Calculations on tantalum pentoxide (space group No. 15) with the learned potential PET-MAD, at its own relaxed structure and not DFT's yield a volume in a learned potential, at its own relaxed structure of 13.07 Å³ per atom, a formation energy in a learned potential, at its own relaxed structures of -3.002 eV per atom and an energy above rivals in a learned potential, at its own relaxed structures of 90 meV per atom. In experiments on Ta2O5 (Pmmm), the volume is 12.73 Å³/atom (diffraction). In experiments on Ta2O5 (β), the formation enthalpy is -489 kcal/mol (powder, 298.15 K, combustion bomb calorimetry).
Calculations on PSe2 (space group No. 4) with DFT-HSE06 yield a calculated least direct gap of 1.69 eV.